DFT results

[DFT-PBE] K2PdC2 (P-3m1): mean atomic volume = 24.8 Å3/atom
[PET-OMAD-S (machine-learned potential)] Zn2SeTe (P3m1), ε_biax = +2% in the (10-10) plane: mean atomic volume = 25.8 Å3/atom
[DFT-r2SCAN] Nb2Ti3W3N8 (P3m1), ε_biax = +1% in the (0001) plane: mean atomic volume = 10.4 Å3/atom
[optB88-vdW] SnGe3S2Se2 (Pm), +1.6% biaxial strain in the (001) plane: mean atomic volume = 25.4 Å3/atom
[PBE+D3(BJ)] PdNiTe4 (P2/m), ε_biax = -3% in the (001) plane: mean atomic volume = 22.1 Å3/atom
[DFT-PBE] SiC (P3m1): mean atomic volume = 10.5 Å3/atom [experiment: SiC (R3m): volume = 10.36 Å³/atom (diffraction)]
[SevenNet-0 (machine-learned potential)] rock-salt TiN, -1.2% [111] uniaxial strain: mean atomic volume = 9.6 Å3/atom [experiment: unstrained TiN (Fm-3m): volume = 9.51 Å³/atom (diffraction)]
[DFT-PBE] Al2CS (R3m): mean atomic volume = 15.7 Å3/atom